{"formula": "PtInGa", "sg": "P4/nmm, No. 129", "xc": "r²SCAN", "volume [Å³/atom]": 19.6}
{"formula": "La2AuP2O", "sg": "C2/m, No. 12", "xc": "r2SCAN+rVV10", "density [g/cm³]": 7.32, "energy above competing phases [meV/atom]": -63, "cohesive energy [eV/atom]": 5.67, "states at Fermi level [per eV per atom]": 0.03}
{"formula": "FeIr2B", "sg": "Pnma, No. 62", "xc": "r²SCAN", "remark": "the magnetic order is undecided", "net magnetic moment [μB/atom]": 0.00}
{"formula": "HgTi4WF4", "sg": "Cm", "xc": "r2SCAN+rVV10", "net magnetic moment [μB/atom]": 0.11}
{"formula": "RbGeCl3", "sg": "P21/m, No. 11", "xc": "G₀W₀@r2SCAN, before the exciton", "calculated band gap by G0W0, before the exciton [eV]": 6.12}
{"formula": "Co2RhCl6", "sg": "Pnnm, No. 58", "case": "transition: Néel", "xc": "r²SCAN", "energy of disordered spins above the order [meV per spin]": 21, "share of their size that disordered spins keep [%]": 101, "change of pressure as the spins disorder [GPa]": 0.1}
{"formula": "WRhB3", "sg": "P63mc, No. 186", "xc": "r²SCAN", "net magnetic moment [μB/atom]": 0.00}
{"formula": "Li3Mn2FeO6", "sg": "C2/m, No. 12", "xc": "r2SCAN+U+rVV10", "net magnetic moment [μB/atom]": 0.00}
{"formula": "Na2EuS2", "sg": "P-3m1, No. 164", "xc": "r2SCAN+rVV10", "density [g/cm³]": 3.68, "energy above competing phases [meV/atom]": 53, "cohesive energy [eV/atom]": 3.87}
{"formula": "CsCoBr3", "sg": "P63/mmc, No. 194", "xc": "PBEsol+U, of the electrons alone, at long wavelengths", "refractive index": 1.956, "birefringence": 0.118}
{"formula": "Zr2Ir2Si", "sg": "C2/m", "xc": "PBE", "formation energy [eV/atom]": -0.89}
{"formula": "GeNb2O7", "sg": "C2/c, No. 15", "xc": "LDA", "reflectance at 58.4 nm by TDDFT [%]": 12.3, "reflectance at 30.4 nm by TDDFT [%]": 1.46, "depth of absorption at 58.4 nm by TDDFT [nm]": 6.9, "depth of absorption at 30.4 nm by TDDFT [nm]": 10.7}
{"formula": "RbScO2", "sg": "P63/mmc, No. 194", "xc": "r²SCAN", "density [g/cm³]": 4.61, "energy above competing phases [meV/atom]": -27, "cohesive energy [eV/atom]": 5.55}
{"formula": "LiAlO2", "sg": "P63mc, No. 186", "xc": "r²SCAN", "volume [Å³/atom]": 8.1, "experiment": "LiAlO2 (P41212): volume = 10.43 Å³/atom (345 K, diffraction)"}
{"formula": "rhombohedral KIO3", "xc": "PBE", "density [g/cm³]": 3.73, "energy above competing phases [meV/atom]": 6, "cohesive energy [eV/atom]": 3.23, "experiment": "KIO3 (triclinic, P1): density = 3.89 g/cm³"}
{"formula": "LaAcTa2O8", "sg": "I-4", "xc": "HSE06", "calculated band gap [eV]": 6.47}